With the study of a defect in DD-RSH-CAM (on r²SCAN+rVV10's structures), we obtain for the H interstitial in KCdF3 (space group #62) an interstitial hydrogen's donor level below the conduction-band bottom, by DD-RSH-CAM of 1.87 eV, a defect's acceptor level by DD-RSH-CAM, above the valence-band top of 8.01 eV and a defect's deepest level by DD-RSH-CAM, from the nearer band edge of 1.87 eV.

With r²SCAN+rVV10, we obtain for CaCu2SiSe4 (space group I-42m) a volume of 22.6 Å³ per atom.

Calculations on La4Co3Si3 (space group Amm2) with DFT-r2SCAN yield a bulk modulus of 48 GPa.

With DFT-r2SCAN, we obtain for Ba3Mo2O6N2 (space group #166) a volume of 17.1 Å³ per atom.

With DFT-r2SCAN, we obtain for KWO3 (space group #201) a volume of 14.2 Å³ per atom.

With DFT-r2SCAN, we obtain for CsSc8Te10 (space group #25) a surface energy of the lowest termination of the easiest face of 0.16 J/m² and a work function of the lowest termination of the easiest face of 1.22 eV.

With DFT-r2SCAN, we obtain for Mo3(OH)I5 (space group C2/c) a bulk modulus of 9 GPa.

Calculations on the neutral S vacancy in LiSr3GaAs2S2 (space group #10) (μ_S at the S-rich limit) with DFT-r2SCAN yield a formation energy of 5.27 eV.

In the lab, GaO(OH) (Pnma) shows a volume of 8.21 Å³/atom (303 K, diffraction). With vdW-DF3-opt2, we obtain for α-GaO(OH) (space group #62) a volume of 8.3 Å³ per atom.

Calculations on Ba24(BO3)8P7F (space group #8) with DFT-r2SCAN yield a shear modulus of 27 GPa and a Young's modulus of 69 GPa.

Calculations on Y10AlGe5 (space group Amm2) with DFT-r2SCAN yield a formation energy of -0.83 eV per atom.

Experimentally, SrAl2O4 (P21) has a volume of 13.71 Å³/atom (diffraction). With r²SCANh, we obtain for SrAl2O4 (space group #4) a volume of 13.6 Å³ per atom.

Calculations on BaMgTe2 (space group #166) with r²SCAN+rVV10 yield a binding energy of a hydrogen-like donor of 31.2 meV, an orbital radius of a hydrogen-like donor of 14.3 Å and a static permittivity that screens a point charge of 15.8.

Calculations on Li2La5Y3Si6O24(O2) (space group P3) with DFT-r2SCAN yield a net magnetic moment of 0.00 μB per atom.

With DFT-r2SCAN, we obtain for the FeNi2Ir2 (0001) surface (space group #166) a surface energy of 2.08 J/m².

With DFT-r2SCAN, we obtain for V2Sb (space group #139) (spin-restricted) a density of 7.15 g/cm³, a cohesive energy of 4.12 eV/atom and a states at Fermi level of 0.466 per eV per atom.

With DFT-r2SCAN, we obtain for a neutral Se vacancy in TlGdSe2 (space group R-3m) (Se-rich) a formation energy of 4.31 eV.

Calculations on Ta3Ir4Zn (space group P2/m) with DFT (LDA) yield a bulk modulus of 282 GPa.

Experimentally, LaNbO4 (C2/c) has a volume of 13.85 Å³/atom (diffraction). With r²SCAN+rVV10, we obtain for LaNbO4 (space group #60) a volume of 14.4 Å³ per atom.

Calculations on CsThIr4Si4 (space group P4/mmm) with r²SCAN+rVV10 yield a volume of 20.4 Å³ per atom.

Calculations on LiBaGa2AlN4 (space group #87) with r²SCAN+rVV10 yield a formation energy of -0.93 eV per atom.

With r²SCAN+U, we obtain for CsBa7Cu4(AsO4)7(SO4) (space group #6) a density of 4.41 g/cm³.

With DFT-r2SCAN, we obtain for the (0001) surface of Li8HfO6 (space group P63cm) a surface energy of 0.63 J/m².

With r²SCAN+rVV10, we obtain for Cs2ZnInBi2 (space group #72) a volume of 38.0 Å³ per atom.

With DFT-r2SCAN, we obtain for Cs3ErAs2 (space group #49) a bulk modulus of 15 GPa.

With DFT-r2SCAN, we obtain for AlSF (space group P3m1) a formation energy of -2.22 eV per atom.

With r²SCAN+rVV10, we obtain for the CrB-type ZrCo (111) surface a work function of 4.04 eV.

Calculations on CsIr4Ge3 (space group #123) with r²SCAN+rVV10 yield a bulk modulus of 65 GPa.

With DFT-r2SCAN, we obtain for ordered Li2Hf0.75Ti0.25N2 (space group #2) a bulk modulus of 133 GPa.

Calculations on Si6N7 (space group P6/m) with DFT-r2SCAN yield a formation energy of -1.01 eV per atom.

With DFT-r2SCAN, we obtain for NaSrPaZrO6 (space group P21) a formation energy of -3.44 eV per atom.

Calculations on Ca2C3 (space group #12) with r²SCAN+rVV10 yield a density of 2.67 g/cm³, an energy above competing phases of -163 meV/atom and a cohesive energy of 5.81 eV/atom.